Computed values

Q: What does DFT (PBEsol) give for CaPbSn2O6 (Pmm2, orthorhombic)?
A: The wavenumber of the lowest-lying optical phonon at the Brillouin zone centre (negative if imaginary) is -28.89 1/cm.

Task: estimate the PET-MAD-S 1.6 (machine-learned potential) result for C54 TiSi2 (Fddd, orthorhombic).
Answer: mean atomic volume 13.9 A^3/atom
In the lab, TiSi2 (Fddd) shows a volume of 14.14 Å³/atom (diffraction).

Q: What does DFT (PBE) give for Na2LiScF6 (Fm-3m)?
A: The mean atomic volume is 12.9 A^3/atom.

Task: estimate the DFT (LDA) result for ScLuO3 (P3m1, trigonal).
Answer: orientationally averaged effective hole mass (harmonic average) 0.845 m₀

Q: What does DFT (PBEsol) give for a 2D sheet of GeSSe (+2% biaxial strain in its plane) (remark: doubtful)?
A: The VBM depth below vacuum is 6.19 eV.

Task: estimate the DFT (PBE) result for Al4Te2SeS (Pm) (-0.5% biaxial strain in the (100) plane).
Answer: cell parameter a 6.193 Å, b lattice parameter 3.957 Å, c-axis length 9.475 Å, crystal density 3.391 g/cm^3, mean distance to the closest neighbouring atom 2.498 Å and shortest Al–X distance (X in the first shell) 2.346 Å

Q: What does EAM (force field) give for TiWCo4 (F-43m, cubic) (-3% uniaxial strain along [110])?
A: The E(ε) − E(0) is 8.261 meV per atom and the σ_uniaxial (tensile > 0) is -6.956 GPa.

Task: estimate the DFT (r2SCAN) result for spinel CdCr2S4 (-0.5% biaxial strain in the (001) plane).
Answer: mean atomic volume 19.3 A^3/atom
Experimentally, unstrained CdCr2S4 (Fd-3m) has a volume of 19.05 Å³/atom (diffraction).